formula, space group, case, method, calculated smallest valence-to-conduction band gap at the same k-point [eV], observed
ordered W0.25Mo0.75Te2, No. 44, "biaxial ε_∥ = -1%, (010) plane", rev-vdW-DF2, 0.879, -
SnPtS4, -, "sheet, +3.6% biaxial strain in its plane", PW91, 1.745, -
ordered W0.5Mo0.5Se2, No. 187, at 4 gigapascals, GW (G0W0@PBE), 1.819, "W0.5Mo0.5Se2 (alloy, P63/mmc) at ambient pressure: smallest direct gap 1.6 eV (80 K, reflectance)"
ZrRuN2, R-3m, +3% uniaxial strain along [11-20], HSE06@PBE, 1.904, -
cubic perovskite BaZrO3, -, "biaxial ε_∥ = +0.75%, (001) plane", LDA, 3.243, "unstrained BaZrO3 (cubic perovskite, Pm-3m): smallest direct gap 4.86 eV (UV-visible transmittance)"
Na3ScI6, Fm-3m, at 3 GPa, HSE06, 3.170, -
ordered Ge1.5Si1.5N4, No. 5, "under uniaxial strain of -4.5% in the [001] direction, other dimensions fixed", PBEsol, 3.178, -
AlCl3, C2/m, -, GW (G0W0@PBEsol), 7.915, -
cubic AlSb, -, -, HSE06, 2.077, smallest direct gap 2.32 eV
gamma-P3N5, Imm2, -3.6% biaxial strain in the (001) plane, LDA, 2.929, -
BN, P63/mmc, +2.4% biaxial strain in the (0001) plane, GW (G0W0@PBEsol), 5.014, "BN (hexagonal (layered), P63/mmc): smallest direct gap 6.42 eV (film, 300 K, photocurrent excitation spectroscopy)"
La3LuO6, Cm, -, HSEsol, 5.354, -